Calculated properties

crystal & symmetry & case & functional & remark & result & experimental value \\
\hline
perovskite cadmium metastannate(100) & - & 11.2 Å film & DFT (PBEsol) & - & valence band maximum below the vacuum level 6.47 eV & - \\
Ba$_6$GaBiSb & P$\bar{6}$ & - & DFT-LDA & doubtful: it includes the strain energy of another functional's geometry & mixing energy relative to Ba$_6$GaSb$_2$ and Ba$_6$GaBi$_2$ in the P$\bar{6}$2m structure 0.214 meV/atom & - \\
Sr$_2$MgIn$_7$ & P$\bar{4}$m2 & - & r2SCAN meta-GGA & - & density of states within about 0.4 eV of the Fermi energy 0.266 states/eV per atom & - \\
TiSTe & P2/m & $\mathrm{I_{Te}}$, 1 in 8 & HSE06+D3(BJ) & - & substitution energy E$_{sub}$ -0.46 eV & - \\
TiNbMoCu & F-43m & - & WC & - & theoretical band gap 0.00 eV & - \\
Mg$_2$InCr$_3$S$_8$ & R$\bar{3}$m & $\mathrm{Cl_{S}}$ (next to 3 Cr and 1 Mg), 1 in 16 & TM & not the ground state & theoretical widest band gap in the vicinity of the Fermi level 0.880 eV; theoretical E$_{LUMO}$ − E$_{HOMO}$ 0.000 eV & - \\
Hf4RuZn3 & P4/mmm & (110) surface, 11.5 Å film & PET-OMAD-S (machine-learned potential) & - & specific surface energy 1.85 J m⁻² & - \\
CaMgRu$_2$O$_6$ & P312 & - & DFT-LDA & not the ground state & magnetic moment per atom 0.00 μ_B/atom & - \\
Pt$_4$Ag(110) & C2/m & 7.8 Å film & DFT (PBEsol) & - & theoretical band gap 0.00 eV & - \\
Ag$_2$FeSiS$_4$ & Pc & - & mBEEF & - & largest local magnetic moment (spin contribution) 3.409 Bohr magnetons & - \\
AgZn$_2$GaO$_4$ & Fmm2 & - & MACE-MPA-0 (machine-learned potential) & - & mean atomic volume 13.2 Å³/atom & - \\
Y$_6$RuIn$_2$ & P31m & $\mathrm{Cd_{In}}$, 1 in 6 & HSE06 hybrid DFT & doubtful: this method may have relaxed the cell to another structure than the given one & substitution energy E$_{sub}$ 0.65 eV & - \\
Al$_3$PAs$_2$(110) & Cmc2$_1$ & 11.9 Å film & DFT (PBEsol) & - & valence band maximum below the vacuum level 5.54 eV & - \\
Rh3Cu & I4/mmm & (100) surface, 9.3 Å film & r2SCAN meta-GGA & - & density of states within about 0.2 eV of the Fermi energy 1.671 states/eV per atom & - \\
K$_2$NaCdF$_6$ & I4/m & $\mathrm{V_{F}}^{0}$ (2-fold site), 30-atom cell, from the pure elements & DFT (PBEsol) & - & formation energy E$_f$ 0.79 eV & - \\
HfZrTiNi & I4/mmm & - & DFT (PBEsol) & - & density of states within about 0.4 eV of the Fermi energy 1.058 states/eV per atom; mixing energy relative to Hf$_2$TiNi and Zr$_2$TiNi in the P4/mmm structure 0.794 meV/atom & - \\
BaGaGeH(11$\bar{2}$0) & P3m1 & 10.8 Å film & DFT (PBEsol) & - & valence band maximum below the vacuum level 3.66 eV & - \\
Cu$_2$Al$_3$ & P$\bar{3}$m1 & $\mathrm{Nb_{Al}}$ (11-fold site), 1 in 18 & r2SCAN meta-GGA & - & density of states within about 0.4 eV of the Fermi energy 0.287 states/eV per atom & - \\
MgTa2O6 & P42/mnm & - & DSH & - & theoretical widest band gap in the vicinity of the Fermi level 5.323 eV; theoretical E$_{LUMO}$ − E$_{HOMO}$ 5.323 eV & band gap = 4.28 eV (absorption edge in optical transmission) \\
Pb$_2$Sn$_3$HgS$_6$ & P1 & $\mathrm{Hg_{Pb}}^{0}$ (site 2 of 2), 36-atom cell, from the pure elements & DFT-LDA & doubtful: it includes the strain energy of another functional's geometry & formation energy E$_f$ 0.94 eV & - \\
LiLuTe2 & R-3m & - & r2SCAN meta-GGA & - & effective mass of electrons 0.39 m_e & - \\
ZrRuFeSn(110) & F$\bar{4}$3m & 4.4 Å film & BEEF-vdW & - & magnetic moment per atom 0.38 μ_B/atom & - \\
Al5P2Sb3 & I-4m2 & - & SevenNet-l3i5 (machine-learned potential) & - & elastic constant C$_{44}$ 32.76 GPa; polycrystalline Poisson's ratio ν (Hill average) 0.309; H$_V$ (empirical estimate) 3.990 GPa; polycrystalline longitudinal sound velocity 5.187 km/s; transverse sound velocity v$_t$ of the polycrystalline aggregate 2.727 km/s; Debye temperature (elastic) 305.4 K & - \\
Zr$_2$S$_3$ & R$\bar{3}$ & $\mathrm{H_{i}}^{0}$, 40-atom cell, Zr-rich & HSE06 hybrid DFT & doubtful: it includes the strain energy of another functional's geometry & formation energy E$_f$ 0.44 eV & - \\